Computed values

We ran r²SCAN on CoRh6Ir (space group #123) and found that its log moment slope with log volume is 0.88 and its hydrostatic bulk modulus is 272 GPa.

We ran r²SCAN on SrMgGe (space group P4/nmm) and found that its shear modulus is 33.5 GPa, its Young's modulus is 80.0 GPa, its Poisson ratio is 0.20, its density is 3.90 g/cm³, its hydrostatic bulk modulus is 43.7 GPa and its universal anisotropy index is 0.24.

We ran r²SCAN on CaLaRhAu (space group #38) and found that its plasma frequency is 3.66 eV, its rms Fermi velocity is 4.79 ×10⁵ m/s, its resistivity times mean free path is 18.9 ×10⁻¹⁶ Ω m², its lowest plasma frequency is 3.43 eV, its highest plasma frequency is 3.98 eV and its resistivity times mean free path along best axis is 15.6 ×10⁻¹⁶ Ω m².

When Ge2B2O5 (space group P1) is calculated with r²SCAN, the electrons per atom (filled shells, Ge 4s) is 1.6, the band centre from the valence band top (filled shells, Ge 4s) is -4.63 eV, the electrons per atom (filled shells, Ge 4p) is 1.2, the band centre from the valence band top (filled shells, Ge 4p) is -3.25 eV, the electrons per atom (filled shells, B 2p) is 1.1 and the band centre from the valence band top (filled shells, B 2p) is -6.52 eV.

We ran HSE06 on In2Te5 (space group #12) and found that its calculated least direct gap is 1.59 eV, its calculated band gap with spin-orbit coupling is 1.08 eV and its calculated least direct gap with spin-orbit coupling is 1.36 eV.

We ran r²SCAN on Th5Pb4 (space group #193) and found that its elastic constant (C11) is 140 GPa, its elastic constant (C12) is 56.2 GPa, its elastic constant (C13) is 37.7 GPa, its elastic constant (C33) is 143 GPa and its elastic constant (C44) is 36.0 GPa.

We ran r²SCAN on WNi6Cu (space group #123) and found that its mean interband ε2 from 800 to 2500 nm is 66.

When Tl3Sc3ZrTe8 (space group R-3m) is calculated with r²SCAN+rVV10, the nearest neighbours (Sc–Te) is 2.92 Å, the nearest neighbours (Zr–Te) is 2.94 Å and the nearest neighbours (Tl–Te) is 3.38 Å.

We ran r²SCAN on AgZn2GaS4 (space group I-42m) and found that its shear modulus is 28.2 GPa, its Young's modulus is 75.1 GPa, its Poisson ratio is 0.33, its density is 4.42 g/cm³, its hydrostatic bulk modulus is 74.5 GPa and its universal anisotropy index is 0.85.

When Rb3SmCl6 (space group #14) is calculated with r²SCAN+rVV10, the mean electron effective mass is 10.00 electron masses.

When Ca3La2Sn4 (space group P21/c) is calculated with r²SCAN, the field gradient Vzz (La) is 6.42 ×10²¹ V/m², the field gradient's asymmetry (La) is 0.78, the quadrupole coupling size (La) is 32.0 MHz and the highest NQR line (La) is 6.40 MHz.

When C12H10O4S2 (P-1) is measured, the volume is 10.84 Å³/atom (296 K, diffraction). We ran r²SCAN+rVV10 on C12H10O4S2 (space group #2) and found that its volume is 10.1 Å³ per atom.

We ran r²SCAN on Nb6Mo5Ru (space group Immm) and found that its permittivity at 633 nm (ε1) is -3.9 and its permittivity at 633 nm (ε2) is 28.

When L12 Mn3Ge (space group #221) is calculated with r²SCAN, the elastic constant (C11) is 150 GPa, the elastic constant (C12) is 50.8 GPa and the elastic constant (C44) is 83.2 GPa.

We ran r²SCAN on 1H-CaAlSi (space group P-6m2) and found that its interband ε2 (0.5 eV) is 0.00, its interband ε2 (0.75 eV) is 0.00, its interband ε2 (1 eV) is 5.0, its interband ε2 (1.25 eV) is 22, its interband ε2 (1.5 eV) is 9.5 and its interband ε2 (2 eV) is 7.4.

When Au3InSn3 (space group #148) is calculated with r²SCAN, the interband ε2 (3 eV) is 8.3 and the interband ε2 (5 eV) is 3.3.